Simulation summary

Crystal & Symmetry & Method & Remark & Result & experiment \\
\hline
Ta$_{7}$SnO & I$\bar{4}$m2, #119 & r²SCAN & - & volume 16.9 Å³ per atom & - \\
NaCeZr2N4 & R-3m & PBEsol & - & volume 13.4 Å³ per atom & - \\
LaTeF & P4/nmm, #129 & r²SCAN+rVV10 & - & net magnetic moment 0.00 μB per atom & - \\
Bi$_{3}$Ge$_{3}$O$_{11}$ & Pn$\bar{3}$, #201 & r²SCAN & the magnetic order is undecided & largest atomic moment 0.06 μB; magnetisation 0.03 T; size of the spin polarisation at Fermi level 44 %; lead of parallel spins over the best other order 1 meV per magnetic atom & - \\
Cs$_{3}$Sr$_{2}$Ta$_{3}$O$_{10}$ & I4/mmm, #139 & r²SCAN+rVV10 & - & formation energy -2.92 eV per atom & - \\
Ti$_{16}$Ge$_{8}$O$_{47}$Te & P1, #1 & HSE06 & - & formation energy -2.60 eV per atom & - \\
iridium ditelluride & P$\bar{3}$m1, #164 & r²SCAN+D4 & - & volume 24.4 Å³ per atom & IrTe2 (C2): volume 23.77 Å³/atom (100 K, diffraction) \\
Zn$_{2}$PtO$_{4}$ & Cm, #8 & r²SCAN (on a learned potential's structures, which DFT didn't relax again where its forces were small, with any size correction from that potential's own relaxations) & here with no correction for the supercell's size & migration barrier for O by vacancies along the easiest path 2.90 eV & - \\